First-principles data

1. Mg8Mo16O55Po in P1: HSE06 calculated E_g 2.42 eV
2. Zn2SeS in R3m: r2SCAN calculated E_g 2.03 eV
3. KBiSe2 in C2/c: G0W0 with spin-orbit coupling calculated E_g 1.23 eV; vs experiment: KBiSe2 (R-3m): band gap = 1.09 eV (powder, diffuse reflectance)
4. BaSr8CaSi4Se8 in P21/m: HSE06 calculated E_g 1.61 eV
5. MgCdZnF6 (magnesium cadmium zinc fluoride) in P4_2nm: HSE06 calculated E_g 6.32 eV
6. MgHg2Te3 (magnesium mercury telluride) in P3m1: evGW0 calculated E_g 0.62 eV
7. MgAl2Te4 (magnesium aluminum telluride) in I-4: DD-r2SCANH with spin-orbit coupling calculated E_g 3.10 eV
8. uranyl metaborate in C2/c: r2SCAN+rVV10 calculated E_g 2.77 eV
9. La4Mo6O23Te in P1: r2SCANh calculated E_g 2.70 eV
10. Bi2CdO6 (bismuth cadmium oxide) in P-31m: HSE06 calculated E_g 1.36 eV
11. CoCuHf3InIrSb2 in Pm: HSE06 calculated E_g 0.00 eV
12. Li2LaInSe4 in I-42m: an optimally tuned hybrid with spin-orbit coupling calculated E_g 2.79 eV
13. Mg3Se2Te in Cmcm: HSE06 calculated E_g 2.66 eV
14. Ba4Sc2Ti2O11 (barium scandium titanium oxide) in P4/mmm: HSE06 calculated E_g 2.45 eV
15. Cs2KYH6 in P4/mmm: r2SCAN calculated E_g 0.63 eV
16. GeI2Sr3 in C2/m: HSE06 calculated E_g 0.93 eV